Calculated properties

We ran DFT-r2SCAN on Sc substituting for Yb in Yb3PbO (space group Pm-3m) (16.7% Sc) (remark: doubtful: the average over energy may be far from the value at the Fermi level itself, and can even change the other way) and found that its density of electronic states g(E) within roughly 0.4 eV on either side of the Fermi level is 1.124 states/eV per atom.

When Co₂GaAl(110) (space group Fm3̄m, No. 225) (10.0 Å film) is calculated with DFT-r2SCAN (remark: doubtful: the cells may be in different spin or electronic states, so their differences needn't come from the stated change), the vacuum work function is 4.92 eV.

When Rb₂NiH₄ (space group I4/mmm, No. 139) is calculated with PET-OMat-S (machine-learned potential), the formation energy per atom is -0.18 eV per atom.

When ζ′-Ag₂Ga is calculated with DFT-HSE06, the V/N is 17.1 Å^3/atom.

We ran DFT-r2SCAN on SnSi₃C₂Ge₂(112̄0) (space group P3m1, No. 156) (5.4 Å film) and found that its density of electronic states g(E) within roughly 0.2 eV on either side of the Fermi level is 0.308 states/eV per atom.

When Sn substituting for Fe in Rb2LiFeF6 (space group Fm-3m) (1 in 4) is calculated with mBJ, the total spin magnetic moment of the cell is 14 μ_B and the highest spin magnetic moment among all atomic sites is 4.159 μ_B.

When a neutral Zr vacancy (5-fold site) in Zr2Ti5NiSi8 (space group Pm) (32-atom cell) is calculated with GAM, the density of electronic states g(E) within roughly 0.4 eV on either side of the Fermi level is 0.578 states/eV per atom.

We ran MACE-MPA-0 (machine-learned potential) on Ti₃Fe₃As₂P (space group P6̄, No. 174) and found that its formation energy per atom is -0.80 eV per atom.

When ScMnRuSi₂(100) (space group I4̄m2, No. 119) (5.8 Å film) is calculated with DFT-r2SCAN, the net spin moment is 0.66 μB/atom.

We ran r²SCAN+D3(BJ) on an atomically thin sheet of GeP (space group R3̄m, No. 166) (3 layers) and found that its E_vac − E_CBM is 4.73 eV.

When Al substituting for Ga (site 2 of 3) in ScFe₆Ga₆ (space group C2/m, No. 12) (1 in 12) is calculated with PET-OMat-S (machine-learned potential), the substitution energy is -0.26 eV.

We ran DFT-r2SCAN on Te substituting for Zn (6-fold site) in Zn2TiO4 (space group P4322) (1 in 8) and found that its a-axis lattice constant is 6.073 Å, its c lattice constant is 8.547 Å, its ⟨d⟩ from the doped site to its 6 NNs is 2.175 Å and its volumetric strain based on volume per atom is 4.487 %.

We ran DFT (LDA) on CaRhZn (space group Pnma, No. 62) and found that its density of electronic states g(E) within roughly 0.4 eV on either side of the Fermi level is 0.433 states/eV per atom.

We ran DFT-HSE06 on Ba substituting for Rb (10-fold site) in Rb4SSe (space group R-3m) (1 in 16) (remark: doubtful) and found that its total spin magnetic moment of the cell is 1 μ_B.

When Zn substituting for Cu in Cu₂SnTe₃ (space group Cm, No. 8) (1 in 10) is calculated with DFT-r2SCAN, the substitution energy is -0.20 eV.

When a neutral Ga-on-Au antisite defect (8-fold site) in Au₈Ga₂Sb (space group P1̄, No. 2) (33-atom cell, from the pure elements) is calculated with DFT-HSE06 (remark: doubtful: it includes the strain energy of another functional's geometry), the defect formation energy is 0.38 eV.

When RbGdO₂(112̄0) (space group R3̄m, No. 166) (5.3 Å film) is calculated with DFT-r2SCAN, the surface formation energy is 1.15 J m-2.

When kesterite-type Cu₂ZnSnSe₄ is calculated with SCAN+rVV10, the theoretical widest band gap in the vicinity of the Fermi level is 0.346 eV and the theoretical E_LUMO − E_HOMO is 0.025 eV. When it is measured, the band gap is 1.0 eV.

We ran SOGGA on Ca5Ag4Zn (space group P4/mmm) and found that its density of electronic states g(E) within roughly 0.2 eV on either side of the Fermi level is 0.736 states/eV per atom.

We ran DFT-r2SCAN on In₃Al₂P₃Sb₂ (space group Cm, No. 8) and found that its a-axis lattice constant is 7.342 Å, its unit cell dimension b is 4.239 Å and its c lattice constant is 17.57 Å.

We ran DFT-r2SCAN on Cd substituting for Ga in rhombohedral LaGaO₃ (1 in 6) and found that its a-axis lattice constant is 5.601 Å, its c lattice constant is 13.50 Å, its ⟨d⟩ from the doped site to its 6 NNs is 2.155 Å and its volumetric strain based on volume per atom is 3.739 %.

When TaTi₃Si₄ (space group Cmc2₁, No. 36) is calculated with PET-OMAD-S (machine-learned potential), the bulk modulus is 158 GPa.

When an atomically thin sheet of NiO₂ (space group P6₃mc, No. 186) (1 layer) is calculated with HSE06+BSE, the binding energy of the first direct exciton is 1.235 eV and the E_opt (first bright exciton) is 2.511 eV.

When Hf substituting for Ti in Ti2Pt3Ni3 (space group Pmmm) (1 in 8) is calculated with DFT (LDA), the density of electronic states g(E) within roughly 0.4 eV on either side of the Fermi level is 0.587 states/eV per atom.

When the (100) surface of TlSe-type InGaTe2 (space group I4/mcm) (12.4 Å film) is calculated with TM, the ionization energy is 5.04 eV.

We ran r²SCAN+SOC on a neutral N interstitial in LaMnAl3 (space group Pm-3m) (40-atom cell) and found that its density of electronic states g(E) within roughly 0.4 eV on either side of the Fermi level is 0.312 states/eV per atom.

We ran DFT-PBEsol on Bi substituting for Ge (site 1 of 2) in hexagonal Pd₂Ge (5.56% Bi) and found that its density of electronic states g(E) within roughly 0.4 eV on either side of the Fermi level is 0.225 states/eV per atom.

When a neutral Rh-on-Au antisite defect (next to 5 Au and 5 Hf) in Hf₂RhAu₃ (space group P4mm, No. 99) (24-atom cell) is calculated with optB88-vdW, the density of electronic states g(E) within roughly 0.4 eV on either side of the Fermi level is 0.393 states/eV per atom.

We ran DFT (LDA) on Ru substituting for Ir in V6IrNi (space group Pm-3) (1 in 4) and found that its density of electronic states g(E) within roughly 0.4 eV on either side of the Fermi level is 1.028 states/eV per atom.

We ran DFT-r2SCAN on UAu₂Al₂ (space group Cmme, No. 67) (remark: not the ground state) and found that its net spin moment is 0.58 μB/atom.

When a neutral Mn-on-Au antisite defect in MnAu₂Ga (space group Fm3̄m, No. 225) (32-atom cell, from the pure elements) is calculated with MACE-MPA-0 (machine-learned potential), the defect formation energy is 0.63 eV.

When the (101) surface of Y4ScAg5 (space group P4/mmm) (10.3 Å film) is calculated with r²SCAN+rVV10, the vacuum work function is 3.57 eV.